With GW (G₀W₀@PBE), we obtain for Ga2In2PAs3 [Pm] a calculated electronic band gap of 0.75 eV.
With DFT (PBEsol), we obtain for B2 MgLa a N(E) within ~0.2 eV of EF of 0.981 states/eV per atom and a ⟨vF⟩ of 3.738 10⁵ m/s.
With r2SCAN meta-GGA, we obtain for Bi2Rh2O7 [Fd-3m] a mass density of 8.983 g/cm³, an average distance from each atom to its closest neighbor of 2.063 angstrom, a lattice parameter a of 10.29 angstrom and an avg. NN distance at the Rh site (6 neighbors) of 2.001 angstrom. Experimentally, Bi2Rh2O7 (Fd-3m) has a = 10.276 Å (295 K, neutron powder diffraction).
With SevenNet-l3i5 (machine-learned potential), we obtain for Sc4GeAlC2 [P-6m2] a GH of 57.38 GPa, an isotropic Young's modulus in the Voigt–Reuss–Hill (VRH) scheme of 144.0 GPa, an elastic constant C11 of 173.4 GPa, an elastic constant C12 of 60.91 GPa, an elastic constant C13 of 63.73 GPa and an elastic constant C33 of 156.3 GPa.
Calculations on NbTaMgO6 [P-421m] (-3.6% biaxial strain in (001), no Poisson relaxation) with DFT (PBEsol) yield an average distance from each atom to its closest neighbor of 1.948 angstrom, a shortest Nb–neighbor distance in the first coordination shell of 1.935 angstrom and a longest Nb bond length in the first coordination shell of 1.969 angstrom.
With GLLB-SC, we obtain for ZnSnS2 [P-6m2] (at 1 GPa) a directionally averaged hole effective mass (harmonic mean) of 0.539 m_e.
Calculations on NiCo5Fe4 [P4/mmm] (uniaxially strained by +3% along [100]) with revTPSS yield a net magnetization of 2.06 μB/atom.
With PET-OMat-S+D3(BJ) (machine-learned potential), we obtain for Ba4Zn2AsPBi2 [Cm] ((001) plane strained biaxially by -1.5%) a V/N of 32.5 Å^3/atom.
With PET-OMAD-S (machine-learned potential), we obtain for L10 GaTi a bulk modulus K of 114 GPa.
Calculations on NbHf3O8 [I-42m] (uniaxially strained by -0.5% along [001]) with MACE-MPA-0 (machine-learned potential) yield a V/N of 11.2 Å^3/atom.
With r2SCAN meta-GGA, we obtain for In6Se7 [P21/m] (uniaxially strained by -1.6% along [010]) a longest Se bond length in the first coordination shell of 3.159 angstrom and a strain averaged over the two transverse directions of 0.513 %.
With r2SCAN meta-GGA, we obtain for Hf3SiO8 [P-43m] a V/N of 10.3 Å^3/atom.
With DFT (PBEsol), we obtain for SnAu2Eu [Fm-3m] ((110) plane strained biaxially by -1.2%) a mass density of 12.83 g/cm³, an average distance from each atom to its closest neighbor of 2.999 angstrom, a shortest Eu–neighbor distance in the first coordination shell of 3.024 angstrom, a longest Eu bond length in the first coordination shell of 3.046 angstrom and an out-of-plane strain ε⊥ for the (110) orientation of 1.470 %.
Calculations on a nanosheet of VSSe with BLYP yield a net magnetization of 0.33 μB/atom.
With DFT (PBEsol), we obtain for Mn5Sn3 [P63/mcm] a net magnetization of 1.88 μB/atom. In experiments on Mn5Sn3 (hexagonal NiIn type, P63/mmc), the saturation moment per atom is 0.769 μB.
With MS2, we obtain for AuMg5 [R32] (remark: doubtful: it includes the strain energy of another functional's geometry) an E_f of -0.20 eV/atom.